Calculated properties

PBEsol predicts that orthorhombic Ag2CuSn (Pmn21) (+4.5% shear strain between [001] and [100]) has an electronic DOS in a window of about ±0.2 eV centered on the Fermi energy of 0.260 states/eV per atom, a total energy per atom referenced to zero strain of 3.807 meV atom⁻¹ and a shear stress of 1.649 GPa. BLYP gives cubic Te (Pm-3m) an incompressibility of 39 GPa. Measurements on Te (P3121) find a bulk modulus of 23 GPa (298 K). WC predicts that orthorhombic KRb3Ni2O4 (Amm2) (+2.4% biaxial strain in the (001) plane) has a maximum local spin moment of 1.185 Bohr magnetons. PET-MAD-S 1.6 (machine-learned potential) predicts that cubic BaNbO3 (Pm-3m) (at 20 GPa) has a volume of 13 Å^3/atom. In the lab, BaNbO3 (Pm-3m) at ambient pressure shows a volume of 13.18 Å³/atom (diffraction). PBEsol predicts that trigonal Ga2InAlSb4 (P3m1) has an incompressibility of 49 GPa. PBEsol gives rhombohedral NiAsO3 (R3c) (remark: not the ground state; doubtful) a calculated electronic band gap of 0.0 eV. PBEsol predicts that rhombohedral Li2HCl (R-3m) (+3% uniaxial strain along [1-100], other dimensions held) has an ε_s of 20. LDA gives orthorhombic SiO2 (Cmcm) a ΔE_f of -3.1 eV per atom. As measured, SiO2 (phase not stated) has a formation enthalpy of -909 kJ/mol (from combustion enthalpy of the element). AM05 predicts that Nb3W3Co6Cu (Cm) has an electronic DOS in a window of about ±0.4 eV centered on the Fermi energy of 1.148 states/eV per atom. PBEsol predicts that CaCu5-type LaCo5 (-1% uniaxial strain along [1-100]) has an avg. transverse strain ε_T of 0.366 %. PBE gives CdZnNb2S7 (C2) (remark: doubtful) an electron band mass of 1.25 mₑ. LAK gives hcp Ni (P63/mmc) a magnetic moment per atom of 0.7 Bohr magnetons per atom. As measured, Ni (Fm-3m) has a saturation moment per atom of 0.616 μB. PBE+D3(BJ) predicts that AlBN2 (P3m1) has a volume of 11 Å^3/atom. LDA gives NbO (Pm-3m) a Hill-averaged Poisson ratio of 0.258, a longitudinal sound velocity v_l (polycrystalline) of 8.216 km s⁻¹, a polycrystalline transverse sound velocity of 4.693 km s⁻¹ and a Debye temperature from elastic constants of 672.2 K. In experiments on it, the Debye temperature is 657 K (ordered defect NaCl, calorimetric, extrapolated to 0 K). PBE+U predicts that trigonal Mo2WSe9 (P-3m1) has a calculated electronic band gap of 0.0 eV. SevenNet-0 (machine-learned potential) gives InScO3 (R3c) a volume of 13 Å^3/atom.